We ran PBEsol+D3(BJ) on Na3OCl (Pm-3m) (+1% biaxial strain in the (111) plane) and found that its average electron effective mass is 0.35 mₑ.
We ran PBEsol on cubic CdTe (-0.75% biaxial strain in the (001) plane) and found that its atomic volume is 34.1 Å^3/atom. Experiment gives unstrained CdTe (F-43m) a volume of 34.01 Å³/atom (diffraction).
We ran PBE on ordered Hf$_{0.5}$Ti$_{0.5}$O$_2$ (P2/c, monoclinic) (+0.5% uniaxial strain along [001]) and found that its strain-induced change in total energy is 0.178 meV/atom and its axial stress under uniaxial loading (tensile positive) is 1.192 GPa.
We ran PBE on SbFeO3 (R3m) (-1.5% uniaxial strain along [0001]) and found that its reciprocal of the direction-averaged inverse hole effective mass is 1.693 mₑ, its highest spin moment of any atom is 3.726 Bohr magnetons, its strain-induced change in total energy is 1.083 meV/atom and its axial stress under uniaxial loading (tensile positive) is -1.528 GPa.
We ran WC on Ge1 Hf1 O6 Zn2 (R3, rhombohedral) (at 4 GPa) and found that its calculated smallest direct gap is 3.180 eV.
When CdHgCu4Si2Se8 (Pm) is calculated with PET-OMat-S+D3(BJ) (machine-learned potential), the E$_{form}$ is -0.29 eV/atom.
We ran PBEsol on Ga3 Li1 (Pm$\bar{3}$m, cubic) (-2.4% biaxial strain in the (111) plane) and found that its min. optical phonon freq. at Γ (imag. as negative) is 97.50 cm^-1.
We ran PBE on PtNiGeSi (Pm) (-2.4% biaxial strain in the (001) plane) and found that its maximum distance from Pt to its first-shell neighbors is 3.010 Å and its strain component in the direction normal to (001) is 2.735 %.
When Al8 C3 Si3 (Cm, monoclinic) is calculated with PBE, the minimum distance from C to its nearest neighbors is 1.964 Å and the maximum distance from C to its first-shell neighbors is 2.177 Å.
When In2GaSbAs4 (I-4) is calculated with rev-vdW-DF2, the atomic volume is 29.9 Å^3/atom.
We ran PBE+U on Ge2 K2 Mn1 O6 (C222$_1$, orthorhombic) and found that its net magnetization is 0.46 Bohr magnetons per atom.
We ran r2SCAN on ordered W$_{0.5}$Mo$_{0.5}$Ge$_{0.5}$Si$_{1.5}$ (Amm2, orthorhombic) and found that its D(E) averaged from about 0.2 eV below to about 0.2 eV above E$_F$ is 0.077 states/eV per atom.